Computed values

tetragonal zirconium titanate (ZrTiO4) (I4_1md, tetragonal), external pressure of 12 GPa | DFT (PBEsol) | reciprocal of the direction-averaged inverse hole effective mass 1.877 m₀
tetragonal Co2MnAl4 (I4mm, tetragonal) | MACE-MPA-0 (machine-learned potential) (remark: not the ground state; doubtful: it relaxed to a cell whose proportions differ from the given one's by over 8%) | formation energy -0.28 eV per atom
LaPtPdIn (P63mc) | hybrid DFT (HSE06) | theoretical energy gap 0.00 eV
MgO (R3m) | DFT (r2SCAN) | strong-absorption onset (α = 10 μm⁻¹) 4.995 eV | reflectance at 589 nm 6.413 % | index of refraction n for 589 nm light 1.678 | extinction coefficient k at 589 nm 0.000 | index of refraction n for 193 nm light 1.863 | extinction coefficient k at 193 nm 0.307; vs lab value: MgO (Fm-3m): refractive index 1.7 (approximate)
TiCu2Al (Fm-3m) | SevenNet-l3i5 (machine-learned potential) | cell volume per atom 13.7 A^3/atom; vs lab value: volume 13.66 Å³/atom (diffraction)
hexagonal CaAuSb (P6_3mc, hexagonal) | LAK (remark: doubtful: it includes the strain energy of another functional's geometry) | formation energy -0.82 eV per atom
monoclinic ScGaN2 (Cm, monoclinic), constrained to the ScAlN2 lattice | DFT (r2SCAN) | mean nearest-neighbour distance 2.091 Å | average Ga-site bond length (6 nearest neighbors) 2.134 Å
tetragonal BaMg2AgSi (I4mm, tetragonal), (001) biaxial strain, ε∥ = +3%, ε⊥ = 0 | DFT (PBEsol) | strain-induced change in total energy 13.61 meV/atom | average in-plane stress (tensile positive) 2.863 GPa
V2Pt6B (Fm-3m) | TPSS | D(E) averaged from about 0.2 eV below to about 0.2 eV above EF 0.914 states/eV per atom | DOS spin polarization near EF 95.99 % | largest single-site spin moment (m_max) 2.156 μ_B
monoclinic RuCo2Pt4Ni (P2/m, monoclinic) | DFT (PBEsol) | magnetization M 0.71 μB per atom
hexagonal ZrNi7 (P-6m2, hexagonal) | PET-OMat-S (machine-learned potential) | G_Hill 62.12 GPa | E_Hill 167.3 GPa | elastic stiffness constant C11 264.2 GPa | elastic stiffness constant C12 147.2 GPa | elastic stiffness constant C13 125.9 GPa | elastic stiffness constant C33 313.2 GPa
rhombohedral Ba2MnGa2O6 (R-3m, rhombohedral), external pressure of 5 GPa | PBEsol+DMFT | max. long-lived d moment (PM state) 3.112 μ_B | maximum instantaneous local moment of a d shell 3.305 μ_B
TiPt5P (P4/mmm) | DFT (r2SCAN) | cell volume per atom 15.2 A^3/atom
rhombohedral zirconium(IV) telluride (ZrTe2) (R-3m, rhombohedral) | rev-vdW-DF2 | D(E) averaged from about 0.2 eV below to about 0.2 eV above EF 0.324 states/eV per atom | mean magnitude of the group velocity on the Fermi surface 5.029 10⁵ m/s | G_Hill 11.97 GPa | E_Hill 30.95 GPa | elastic stiffness constant C11 64.78 GPa | elastic stiffness constant C12 14.12 GPa
triclinic selenium monosulfide (SeS) (P1, triclinic) | DFT (LDA) | electron effective mass 0.94 m₀
tetragonal MnFe4Pd2Ni (P4/mmm, tetragonal), +1.2% uniaxial strain parallel to [100] | PBEsol+DMFT | theoretical energy gap 0.00 eV
Cu4Al3Sn3 (P3m1) | DFT (r2SCAN) | mass per unit volume 6.461 g cm⁻³ | mean nearest-neighbour distance 2.530 Å | length of lattice vector a 4.124 Å | unit-cell parameter c 12.06 Å | average Al-site bond length (10 nearest neighbors) 2.830 Å
tetragonal Lu2CuO4 (I4/mmm, tetragonal) | DFT (PBEsol) | formation energy -2.72 eV per atom
orthorhombic Ta3Pt (Cmmm, orthorhombic), external pressure of 8 GPa | hybrid DFT (HSE06) | D(E) averaged from about 0.2 eV below to about 0.2 eV above EF 0.749 states/eV per atom | mean magnitude of the group velocity on the Fermi surface 4.597 10⁵ m/s
S (Pnnm), at 4.5 GPa | r²SCAN+D3(BJ) | cell volume per atom 20.8 A^3/atom; vs lab value: S (Pnnm) at ambient pressure: volume 26.05 Å³/atom (diffraction)
cubic NaBaTiBiO6 (F-43m, cubic) | MACE-MPA-0 (machine-learned potential) | lowest zone-center optical phonon frequency (negative if imaginary) -87.32 cm⁻¹
tetragonal Ti2In3 (P4/m, tetragonal) | DFT (r2SCAN) | D(E) averaged from about 0.2 eV below to about 0.2 eV above EF 0.599 states/eV per atom | G_Hill 54.62 GPa | E_Hill 137.8 GPa | elastic stiffness constant C11 160.5 GPa | elastic stiffness constant C12 64.19 GPa | elastic stiffness constant C13 67.87 GPa
LaRh2P (Cmmm) | DFT (PBEsol) | cell volume per atom 17.9 A^3/atom
cubic Sc6Ga2N (Fm-3m, cubic) | DFT (PBEsol) | cell volume per atom 18.2 A^3/atom
orthorhombic TaV2 (Cmmm, orthorhombic), +1.6% strain along the [100] axis, no transverse cell relaxation | DFT (r2SCAN) | mean nearest-neighbour distance 2.620 Å | minimum first-shell distance around Ta 2.676 Å | longest center-to-vertex distance in the Ta coordination polyhedron 3.142 Å
rhombohedral Cu6Sn (R-3m, rhombohedral), (10-10) biaxial strain, ε∥ = +2.25%, ε⊥ = 0 | SOGGA | D(E) averaged from about 0.2 eV below to about 0.2 eV above EF 0.304 states/eV per atom | strain-induced change in total energy 11.64 meV/atom | average in-plane stress (tensile positive) 6.523 GPa
Pd2C (I4/mcm), on the lattice of Pd2B | hybrid DFT (HSE06) | theoretical energy gap 0.00 eV
cubic CrPt6Cu (Fm-3m, cubic), external pressure of 2 GPa | DFT (PBEsol) | theoretical energy gap 0.00 eV
cubic Fe6PtNi (Fm-3m, cubic) | PBEsol+DMFT | max. long-lived d moment (PM state) 1.774 μ_B | maximum instantaneous local moment of a d shell 2.384 μ_B | QP mass enhancement 4.063
K2CdGeSe3S (Cm) | PET-OMat-S (machine-learned potential) | cell volume per atom 28.4 A^3/atom
hexagonal SrIn (P6_3/mmc, hexagonal) | hybrid DFT (HSE06) | G_Hill 13.45 GPa | E_Hill 33.39 GPa | E − E(R-3m) 42.65 meV/atom | Poisson's ratio (Voigt–Reuss–Hill average) 0.241 | polycrystalline longitudinal elastic wave velocity vl 3.141 km/s | transverse wave speed cT in a polycrystalline solid 1.835 km/s
tetragonal UNTe (P4/nmm, tetragonal) | DFT (LDA) (remark: doubtful: it relaxed to a cell whose proportions differ from the given one's by over 8%) | formation energy -1.32 eV per atom